First-principles data

DFT (PBEsol) gives ordered Sc₀.₂₅Ga₀.₅Al₀.₂₅N (P4̄2m) an ε(0) of 10.9.

MACE-MPA-0 (machine-learned potential) predicts that D03 tricopper antimonide has a mean atomic volume of 15.2 Å³ per atom.

HSE06@PBE gives cubic boron arsenide (F4̄3m) (+3.6% strain applied along the [111] axis) a computed bandgap of 1.72 eV. Experiment gives unstrained BAs (cubic (zinc blende), F-43m) a band gap of 1.82 eV (single crystal, 300 K, UV-visible absorption).

r2SCAN meta-GGA predicts that sodium hexafluoroantimonate (Fm3̄m) (P = 1.5 GPa) has an average electron effective mass of 0.87 m0.